{"formula": "Ac4Ti3O12", "sg": "R-3", "case": "(0001) surface", "xc": "r2SCAN", "surface formation energy [J m⁻²]": 0.92}
{"formula": "monoclinic indium vanadate(110) surface", "sg": "#12", "xc": "r2SCAN+rVV10", "χ (semilocal DFT) [eV]": 3.76, "ionisation energy I at the semilocal level [eV]": 7.10}
{"formula": "Sr2CoRuO6", "sg": "#12", "xc": "r2SCAN", "largest atomic magnetic moment [Bohr magnetons]": 2.83, "saturation magnetization [T]": 0.00, "energy of the lowest non-ferromagnetic order relative to the ferromagnetic state [meV per magnetic atom]": -62}
{"formula": "Li13CuZr7N14", "sg": "#143", "xc": "r2SCAN", "incompressibility [GPa]": 147}
{"formula": "AgAsO2F2", "sg": "#65", "xc": "r2SCAN", "formation enthalpy [eV atom⁻¹]": -1.45}
{"formula": "BaHo2Te4", "sg": "#62", "xc": "r2SCAN+rVV10", "incompressibility [GPa]": 45}
{"formula": "Hg5Cd5Te2S8", "sg": "#81", "xc": "r2SCAN+rVV10", "magnetic moment [μB per atom]": 0.00}
{"formula": "Mg7VO8", "sg": "#225", "case": "neutral Mg vacancy (Vac_Mg)", "xc": "r2SCAN", "change in net spin moment caused by a single vacancy [Bohr magnetons]": 0.02}
{"formula": "litharge (lead(II) oxide)", "measured": "volume = 19.64 Å³/atom (diffraction)", "xc": "vdW-DF-cx", "volume [Å³ per atom]": 19.8}
{"formula": "Mn2FeGe", "sg": "F-43m", "xc": "r2SCAN", "calculated bandgap energy [eV]": 0.00}
{"formula": "indium monosulfide", "sg": "#160", "measured": "InS (Pnnm): density = 5.18 g/cm³", "xc": "r2SCAN+rVV10", "density ρ [g/cc]": 4.63, "energy relative to competing phases [meV/atom]": 14, "cohesive energy [eV atom⁻¹]": 3.54}
{"formula": "TiFeGe", "sg": "#62", "case": "no spin", "xc": "r2SCAN", "density ρ [g/cc]": 7.13, "cohesive energy [eV atom⁻¹]": 4.79, "electronic DOS g(EF) [per eV per atom]": 0.141}
{"formula": "Mg3Be8Al6Si2N16", "sg": "#164", "xc": "HSE06", "calculated bandgap energy [eV]": 4.19}
{"formula": "CsKAl6O4N4", "sg": "I-42d", "xc": "r2SCAN+rVV10", "volume [Å³ per atom]": 12.3}
{"formula": "NaNbSeS", "sg": "#186", "xc": "r2SCAN+rVV10", "magnetic moment [μB per atom]": 0.00}
{"formula": "BeAl2C2(112) surface", "sg": "#115", "xc": "r2SCAN", "surface formation energy [J m⁻²]": 1.85}
{"formula": "Pd4Pb(0001) surface", "sg": "#166", "xc": "r2SCAN", "vacuum work function [eV]": 4.61}
{"formula": "HgFe2O4", "sg": "Fd-3m", "xc": "HSE06", "calculated minimum direct energy gap [eV]": 2.44, "bandgap calculated with spin–orbit coupling (SOC) [eV]": 2.43}
{"formula": "YAlSi2(01-11) surface", "sg": "#164", "xc": "r2SCAN", "surface formation energy [J m⁻²]": 0.86}
{"formula": "La3BC2N(100) surface", "sg": "#63", "xc": "r2SCAN", "surface formation energy [J m⁻²]": 0.78}
{"formula": "Sn3Se4S", "sg": "#12", "xc": "r2SCAN+rVV10", "density ρ [g/cc]": 4.62, "energy relative to competing phases [meV/atom]": 72, "cohesive energy [eV atom⁻¹]": 3.40, "electronic DOS g(EF) [per eV per atom]": 0.25}
{"formula": "CoPt3As8", "sg": "#148", "case": "H at an interstitial site (H_i)", "xc": "r2SCAN", "H-induced change in net cell magnetic moment (one atom added) [Bohr magnetons]": 0.00}
{"formula": "Na2Ba3Sr3Ca2B6N12(01-12) surface", "sg": "#166", "xc": "r2SCAN", "surface formation energy [J m⁻²]": 0.90}
{"formula": "La2NiBi", "sg": "#62", "xc": "PBEsol", "magnetic moment [μB per atom]": 0.00}
{"formula": "Mg4Ni3O8", "sg": "#65", "xc": "HSE06", "formation enthalpy [eV atom⁻¹]": -2.08}
{"formula": "LiSiB6", "sg": "#64", "xc": "r2SCAN", "magnetic moment [μB per atom]": 0.00}
{"formula": "Sn4Nb8W5O39(001) surface", "sg": "#75", "xc": "r2SCAN", "surface formation energy [J m⁻²]": 0.66}
{"formula": "Mg7Zn4RuF24", "sg": "Pmmm", "case": "interstitial H", "xc": "the study of a defect (r2SCAN, against HSE06's band edges)", "defect formation energy at mid-gap under the most favorable growth conditions [eV]": 1.75}
{"formula": "AlSiTe", "sg": "#166", "xc": "HSE06", "calculated minimum direct energy gap [eV]": 1.93, "bandgap calculated with spin–orbit coupling (SOC) [eV]": 1.45}
{"formula": "Cs10AgBiCu4Nb4Te20", "sg": "#5", "xc": "r2SCAN", "magnetic moment [μB per atom]": 0.00}
{"formula": "Hf4Zr2SiN8", "sg": "#139", "xc": "r2SCAN", "shear modulus [GPa]": 173, "Young's modulus (Y) [GPa]": 423}
{"formula": "nordenskiöldine (CaSn(BO3)2)", "case": "neutral O vacancy (VO)", "xc": "r2SCAN", "change in net spin moment caused by a single vacancy [Bohr magnetons]": 0.00}